Calculated properties

- Co1 V2 (I4/mcm): LDA density of electronic states g(E) within roughly 0.2 eV on either side of the Fermi level 1.064 states/eV per atom
- C1 Ge3 Si3 Ta1 (R3m): HSE12s+SOC density of electronic states g(E) within roughly 0.2 eV on either side of the Fermi level 0.177 states/eV per atom
- Al3 Ni1 Ru2 (P-3m1), under 5 GPa pressure: HSE06 density of electronic states g(E) within roughly 0.2 eV on either side of the Fermi level 0.177 states/eV per atom
- VSb2 (I4/mcm), -3% biaxial strain in the (110) plane: HSE06 density of electronic states g(E) within roughly 0.2 eV on either side of the Fermi level 0.421 states/eV per atom, energy relative to the unstrained structure 31.97 meV per atom, average in-plane stress (tensile positive) -9.221 GPa
- C1 Ta2 (R-3m), constrained to the Hf2C lattice: v2-sregTM density of electronic states g(E) within roughly 0.2 eV on either side of the Fermi level 0.644 states/eV per atom, Fermi velocity averaged over the Fermi surface 2.777 10⁵ m/s
- MnAl (Pm-3m), +0.8% biaxial strain in the (110) plane: r2SCAN+SOC density of electronic states g(E) within roughly 0.2 eV on either side of the Fermi level 0.521 states/eV per atom, largest on-site spin moment 3.387 μB, maximum on-site orbital magnetic moment (absolute value) 0.011 μB; vs expt.: unstrained MnAl (τ, P4/mmm): ordered moment 1.94 μB (for Mn)
- Ag2 Au1 Mn1 S4 (I-42m), (001) biaxial strain, ε_∥ = +1%, ε_⊥ = 0: r2SCAN+rVV10 density of electronic states g(E) within roughly 0.2 eV on either side of the Fermi level 0.498 states/eV per atom, spin polarisation near the Fermi level 48.50 %, largest on-site spin moment 3.086 μB, energy relative to the unstrained structure 2.004 meV per atom, average in-plane stress (tensile positive) 1.427 GPa
- Cu2 Mg3 Pb1 (P4/mmm): WC density of electronic states g(E) within roughly 0.2 eV on either side of the Fermi level 0.318 states/eV per atom
- Cr1 S1 (P6_3/mmc): PBEsol (remark: not the ground state) density of electronic states g(E) within roughly 0.2 eV on either side of the Fermi level 0.745 states/eV per atom, Fermi velocity averaged over the Fermi surface 3.136 10⁵ m/s, spin polarisation near the Fermi level -0.15 %, largest on-site spin moment 2.202 μB; vs expt.: Cr1 S1 (monoclinic, C2/c): ordered moment 3.4 μB (for Cr, neutron diffraction)
- GaBNSb (P3m1), +2.4% biaxial strain in the (0001) plane: HSE06 density of electronic states g(E) within roughly 0.2 eV on either side of the Fermi level 0.094 states/eV per atom
- Cr2 Pd1 (P4/nmm), under 2 GPa pressure: r2SCAN+rVV10+SOC density of electronic states g(E) within roughly 0.2 eV on either side of the Fermi level 0.897 states/eV per atom
- Ga1 Ge1 Ru2 (Fm-3m): PBEsol+SOC density of electronic states g(E) within roughly 0.2 eV on either side of the Fermi level 0.575 states/eV per atom
- Ag1 Cu1 (I4_1/amd): HSE06 density of electronic states g(E) within roughly 0.2 eV on either side of the Fermi level 0.235 states/eV per atom, Fermi velocity averaged over the Fermi surface 14.17 10⁵ m/s, polycrystalline shear modulus in the Voigt-Reuss-Hill approximation 23.69 GPa, E_VRH 65.98 GPa, elastic stiffness constant C11 110.8 GPa, elastic stiffness constant C12 102.3 GPa
- TiRuSi (I4mm): r2SCAN density of electronic states g(E) within roughly 0.2 eV on either side of the Fermi level 0.675 states/eV per atom, Fermi velocity averaged over the Fermi surface 2.599 10⁵ m/s, orientationally averaged unscreened plasma frequency 3.246 eV, free-carrier plasma energy in the ab plane 3.048 eV, c-axis unscreened plasma energy 3.609 eV, bulk resistivity × MFP, directional mean 16.36 10⁻¹⁶ Ω m²
- Cu1 La2 Ni1 (Amm2): PBEsol density of electronic states g(E) within roughly 0.2 eV on either side of the Fermi level 1.002 states/eV per atom, Fermi velocity averaged over the Fermi surface 2.962 10⁵ m/s, polycrystalline shear modulus in the Voigt-Reuss-Hill approximation 12.86 GPa, E_VRH 35.57 GPa, orientationally averaged unscreened plasma frequency 3.573 eV, bulk resistivity × MFP, directional mean 13.96 10⁻¹⁶ Ω m²
- Al4 Cu1 Ir2 (R-3m), under +2.25% shear between [1-100] and [11-20]: r2SCAN density of electronic states g(E) within roughly 0.2 eV on either side of the Fermi level 0.234 states/eV per atom, energy relative to the unstrained structure 1.910 meV per atom, shear stress σ_s 1.872 GPa
- Pd2 Ta3 (I4/mmm), constrained to the V3Pd2 lattice: WC density of electronic states g(E) within roughly 0.2 eV on either side of the Fermi level 0.609 states/eV per atom
- Cr1 N1 Zr2 (R-3m): r2SCAN+rVV10 density of electronic states g(E) within roughly 0.2 eV on either side of the Fermi level 0.594 states/eV per atom, Fermi velocity averaged over the Fermi surface 3.576 10⁵ m/s, spin polarisation near the Fermi level 15.74 %, largest on-site spin moment 3.976 μB
- rhombohedral perovskite LaCuO3, -1% equibiaxial strain in (10-10): AM05+U density of electronic states g(E) within roughly 0.2 eV on either side of the Fermi level 0.297 states/eV per atom
- Mg1 N1 Zr3 (Pmmm), (100) biaxial strain, ε_∥ = -3.6%, ε_⊥ = 0: optB88-vdW density of electronic states g(E) within roughly 0.2 eV on either side of the Fermi level 0.547 states/eV per atom
- Al1 Ga3 N3 Sb1 (Cm), +2.4% equibiaxial strain in (001): PBEsol density of electronic states g(E) within roughly 0.2 eV on either side of the Fermi level 0.037 states/eV per atom, energy relative to the unstrained structure 7.573 meV per atom, average in-plane stress (tensile positive) 3.454 GPa
- S3 Se1 Sn2 (P3m1): TASK density of electronic states g(E) within roughly 0.2 eV on either side of the Fermi level 0.241 states/eV per atom
- Mo5 Ru1 (P4/mmm): r2SCAN density of electronic states g(E) within roughly 0.2 eV on either side of the Fermi level 0.987 states/eV per atom, orientationally averaged unscreened plasma frequency 5.426 eV, free-carrier plasma energy in the ab plane 5.640 eV, c-axis unscreened plasma energy 4.971 eV, bulk resistivity × MFP, directional mean 7.759 10⁻¹⁶ Ω m², ρλ figure of merit for basal-plane transport 6.816 10⁻¹⁶ Ω m²
- HfNiCuIn (F-43m), -3% biaxial strain in the (001) plane, other dimensions held: r2SCAN density of electronic states g(E) within roughly 0.2 eV on either side of the Fermi level 0.370 states/eV per atom, Fermi velocity averaged over the Fermi surface 4.586 10⁵ m/s, energy relative to the unstrained structure 29.89 meV per atom, average in-plane stress (tensile positive) -11.18 GPa
- Y3PSe2 (P-3m1), on the lattice of Y3PS2: PBEsol+SOC density of electronic states g(E) within roughly 0.2 eV on either side of the Fermi level 0.382 states/eV per atom
- Pt3 W1 (I4/mmm), under 5 GPa pressure: SG4 density of electronic states g(E) within roughly 0.2 eV on either side of the Fermi level 0.680 states/eV per atom, Fermi velocity averaged over the Fermi surface 4.262 10⁵ m/s
- C4 Nb2 Ta1 W1 (Cm): rev-vdW-DF2 density of electronic states g(E) within roughly 0.2 eV on either side of the Fermi level 0.670 states/eV per atom
- Cu3 S2 (R32), constrained to the Pd3S2 lattice: PBEsol density of electronic states g(E) within roughly 0.2 eV on either side of the Fermi level 1.063 states/eV per atom
- Pb3InO (Pm-3m): HSE06 density of electronic states g(E) within roughly 0.2 eV on either side of the Fermi level 0.311 states/eV per atom
- S1 Se1 Te2 Ti2 (Pm): rVV10 density of electronic states g(E) within roughly 0.2 eV on either side of the Fermi level 0.448 states/eV per atom
- Sb2 Zn1 (I4_122), constrained to the CdSb2 lattice: r2SCAN density of electronic states g(E) within roughly 0.2 eV on either side of the Fermi level 0.196 states/eV per atom
- Cu3Au-type Mn3Ge: LDA density of electronic states g(E) within roughly 0.2 eV on either side of the Fermi level 1.492 states/eV per atom, Fermi velocity averaged over the Fermi surface 1.351 10⁵ m/s, spin polarisation near the Fermi level -30.62 %, largest on-site spin moment 2.265 μB; vs expt.: ordered moment 0.87 μB (powder, for Mn, saturation magnetisation per Mn)